compound	symmetry	system	theory	remark	top optical phonon [cm-1]	measured
ScVIr6B	F-43m, cubic	-	MACE-MPA-0 (machine-learned potential)	without LO-TO splitting	684	-
titanium(IV) carbide	Fm-3m, cubic	using the HfC cell parameters	DFT (PBE)	without LO-TO splitting	301	-
InGaAsSb	Pmm2, orthorhombic	-	DFT-LDA	without LO-TO splitting	231	-
cubic disilver oxide	Pn-3m, cubic	-	SevenNet-0 (machine-learned potential)	without LO-TO splitting	468	highest zone-centre phonon 540 cm⁻¹ (powder, 300 K, far-infrared absorption)
LiSbTe2	P-3m1, trigonal	uniaxial strain ∥ [0001]: -3%, transverse dimensions constant	vdW-DF-cx	without LO-TO splitting	292	-
CdPb3STe3	Pmm2, orthorhombic	-	PET-MAD-S 1.6 (machine-learned potential)	without LO-TO splitting	207	-
α-TiAu	-	-	DFT (PBEsol)	without LO-TO splitting	290	-
GaAlAsSb	R3m, rhombohedral	-	DFT-LDA	without LO-TO splitting	362	-
Ga2TeSe	-	freestanding sheet, +1% in-plane biaxial strain	DFT (PBE)	without LO-TO splitting	280	-
Cu2InGaO4	P-3m1, trigonal	shear strain of +3.38% between the [1-100] and [0001] directions	SevenNet-l3i5 (machine-learned potential)	without LO-TO splitting	691	-
Hg2Zn2STe3	Pm, monoclinic	-	PET-OMAD-S (machine-learned potential)	without LO-TO splitting	242	-
Ti2SnO6	C222, orthorhombic	-	MACE-MPA-0 (machine-learned potential)	without LO-TO splitting	869	-
Sn2Si	P3m1, trigonal	-	DFT (r2SCAN)	without LO-TO splitting	335	-
SiSn	P6_3mc, hexagonal	-	PET-MAD-S 1.6 (machine-learned potential)	without LO-TO splitting	340	-
SnGe11	P3m1	-	PET-OMAD-S (machine-learned potential)	without LO-TO splitting	275	-
fluorite-type plumbous fluoride	-	-	DFT (PBE)	without LO-TO splitting	240	highest zone-centre phonon 257 cm⁻¹ (300 K, Raman scattering)